Calculated properties

* H4 Mg2 Pd1 (I4/mmm, tetragonal): r2SCAN heat of formation -0.2 eV per atom
* KZnCoH6 (P312): RPA@r²SCAN (remark: doubtful: it includes the strain energy of another functional's geometry) heat of formation -0.1 eV per atom
* C3 Ge4 Si6 Ta1 (R3m, rhombohedral): SOGGA (remark: doubtful: it includes the strain energy of another functional's geometry) heat of formation 0.3 eV per atom
* Al3 As4 In5 Sb4 (R3m, rhombohedral): PBEsol heat of formation -0.1 eV per atom
* Cs2 Cu1 Se3 Sn1 Te1 (Cm, monoclinic): PBEsol heat of formation -0.6 eV per atom
* Ge4 Ni1 (P3121, trigonal): r2SCAN heat of formation 0.1 eV per atom
* Ga5 Pt1 Ru4 (P4/mmm, tetragonal): PET-MAD-S 1.6 (machine-learned potential) heat of formation -0.4 eV per atom
* Mg1 Ni4 Zn3 (P4/mmm, tetragonal): r2SCAN heat of formation -0.2 eV per atom
* Au1 Ca1 Ge1 Zn2 (I4mm, tetragonal): HSE06 heat of formation -0.5 eV per atom
* As5 B2 In4 Sb1 (P3m1, trigonal): PBEsol heat of formation 0.2 eV per atom
* GeSn4S7Se3 (P3m1): LDA (remark: doubtful: it includes the strain energy of another functional's geometry) heat of formation -0.4 eV per atom
* C4 Hf1 Si2 Zr1 (P3m1, trigonal): PBEsol heat of formation -0.1 eV per atom
* Cu1 Pd2 Sn1 (Pmmn, orthorhombic): PET-OMat-S (machine-learned potential) heat of formation -0.4 eV per atom
* iron platinum (FePt) (Amm2, orthorhombic): optPBE-vdW (remark: doubtful: it includes the strain energy of another functional's geometry) heat of formation -0.1 eV per atom [experiment: FePt (P4/mmm): formation enthalpy -45.9 kJ/mol (give or take 0.02)]
* Ba1 Mn1 O4 Pb1 (I4mm, tetragonal): HSE06 heat of formation -1.8 eV per atom
* Pt1 Se4 Ti1 (P2/m, monoclinic): SOGGA (remark: doubtful: it includes the strain energy of another functional's geometry) heat of formation -0.7 eV per atom